DFT results

DFT-LDA run on WMoO6 (space group Amm2) finished: volume = 11.9 Å³/atom
GGA-PBEsol run on In2Ga2AlP5 (space group R3m) finished: volume = 22.2 Å³/atom
SevenNet-l3i5+D3(BJ) (machine-learned potential) run on Sb4Se3Te3 (space group Cm) finished: volume = 28.8 Å³/atom
r²SCAN run on Y4Ti3SnO14 (space group R-3m) finished: volume = 12.0 Å³/atom
SevenNet-l3i5 (machine-learned potential) run on tausonite (SrTiO3) finished: volume = 12.3 Å³/atom; vs expt.: volume = 11.85 Å³/atom (diffraction)
GGA-PBEsol run on Bi2O2Se (space group I4/mmm) finished: volume = 18.2 Å³/atom; vs expt.: volume = 18.49 Å³/atom (diffraction)
GGA-PBEsol run on Pb3S2Se (space group P-3m1) finished: volume = 26.5 Å³/atom
PET-OMat-S (machine-learned potential) run on HgTe (space group F-43m) finished: volume = 37.1 Å³/atom; vs expt.: volume = 33.85 Å³/atom (diffraction)
GGA-PBE run on CsLiBr2 (space group P4/nmm) finished: volume = 34.6 Å³/atom
GGA-PBEsol run on Al3NPAs (space group P3m1) finished: volume = 17.6 Å³/atom
GGA-PBE run on Ni finished: volume = 10.9 Å³/atom; vs expt.: volume = 10.94 Å³/atom (diffraction)
PET-MAD-S 1.6+D3(BJ) (machine-learned potential) run on In3GaTe4 (space group Pm) finished: volume = 33.9 Å³/atom
GGA-PBEsol run on ReSTe (space group F-43m) finished: volume = 21.0 Å³/atom; vs expt.: volume = 21.11 Å³/atom (296 K, diffraction)
PET-OMAD-S+D3(BJ) (machine-learned potential) run on SnGeSe4 (space group C2/m) finished: volume = 21.9 Å³/atom
r²SCAN run on Cd3Se2Te (space group P63mc) finished: volume = 31.0 Å³/atom
GGA-PBE run on Ti (space group Cmcm) finished: volume = 17.3 Å³/atom; vs expt.: Ti (P63/mmc): volume = 17.66 Å³/atom (diffraction)
GGA-PBEsol run on MgMn6Ge6 (space group P6/mmm) finished: volume = 13.6 Å³/atom
PBEsol+D3 run on Sb2S3 (space group C2/m) finished: volume = 23.0 Å³/atom; vs expt.: Sb2S3 (Pnma): volume = 24.33 Å³/atom (225 K, diffraction)
GGA-PBEsol run on Na2MgSe2 (space group P-4m2) finished: volume = 27.8 Å³/atom
PET-OMat-S+D3(BJ) (machine-learned potential) run on AlIn2Ga9N12 (space group P31m) finished: volume = 12.1 Å³/atom
GGA-PBE run on Na2Li4CdCl8 (space group I4/mmm) finished: volume = 21.0 Å³/atom
GGA-PBE run on Hf2ZrTiO8 (space group C222) finished: volume = 13.6 Å³/atom
DFT-LDA run on rhombohedral Bi (space group R-3m) finished: volume = 33.9 Å³/atom; vs expt.: volume = 35.39 Å³/atom (diffraction)
r2SCAN+D3(BJ) run on InTe (space group P-6m2) finished: volume = 35.6 Å³/atom; vs expt.: InTe (Fm-3m): volume = 29.22 Å³/atom (diffraction)
GFN1-xTB (tight binding) run on Al2Ga2P3As (space group Cm) finished: volume = 22.0 Å³/atom
MACE-MPA-0 (machine-learned potential) run on Sr2RuPbO6 (space group C2/m) finished: volume = 13.8 Å³/atom
SevenNet-0 (machine-learned potential) run on Na2TaNbO6 (space group R3) finished: volume = 12.4 Å³/atom
PET-OMat-S (machine-learned potential) run on Hg2ZnTe3 (space group Imm2) finished: volume = 34.3 Å³/atom
PET-OMat-S (machine-learned potential) run on YAl3N4 (space group Pmmm) finished: volume = 10.2 Å³/atom
PET-OMAD-S (machine-learned potential) run on Zr4PtZn (space group C2/m) finished: volume = 19.5 Å³/atom
MACE-MPA-0 (machine-learned potential) run on AlB3Sb4 (space group P-43m) finished: volume = 20.9 Å³/atom
PET-OMAD-S (machine-learned potential) run on Cd4Te3Se (space group P-43m) finished: volume = 32.7 Å³/atom